Computed values

Formula  Space group  System  Method  Result  experiment
orthorhombic Cu₅Au₂Ni  Pmmm, no. 47  using the NiZn₂Cu₅ cell parameters  r2SCAN meta-GGA  calculated band-gap energy 0.00 eV  -
orthorhombic PbGe₁₁  C222, no. 21  -  optB88-vdW  DOS near EF (about ±0.4 eV) 0.068 states/eV per atom  -
monoclinic MoZrHfO₆  Cm, no. 8  -  GGA-PBEsol  magnetization M 0.22 μB per atom  -
trigonal GaVGe  P3₁12, no. 151  -  PET-OMat-S (machine-learned potential)  compression modulus 126 GPa  -
triclinic AlBa  P-1, no. 2  -  r2SCAN meta-GGA  DOS near EF (about ±0.2 eV) 0.594 states/eV per atom; polycrystalline shear modulus in the Voigt-Reuss-Hill approximation 13.67 GPa; aggregate Young's modulus Y (VRH) 34.49 GPa; VRH Poisson's ratio 0.261; isotropic aggregate VP 3.344 km/s; vt (polycrystal) 1.902 km/s  -
orthorhombic TaLaN₂O  Fmmm, no. 69  relaxed from Fmmm  HSEsol  calculated band-gap energy 1.56 eV  TaLaN2O (monoclinic perovskite, C2/m): band gap 1.95 eV (powder, UV-vis diffuse reflectance)
rhombohedral AlZnCoBa  R3m, no. 160  +4.5% (11-20) biaxial strain, out-of-plane dimension fixed  r2SCAN meta-GGA  DOS near EF (about ±0.2 eV) 0.795 states/eV per atom; mean Fermi speed 3.217 10⁵ m/s; average in-plane normal stress (+ tensile, − compressive) 4.831 GPa  -
orthorhombic Mo₂TaZrS₈  Pmm2, no. 25  +2% (010) biaxial strain, out-of-plane dimension fixed  rev-vdW-DF2  DOS near EF (about ±0.4 eV) 0.549 states/eV per atom; E_strained − E_unstrained 10.06 meV per atom; average in-plane normal stress (+ tensile, − compressive) 4.288 GPa  -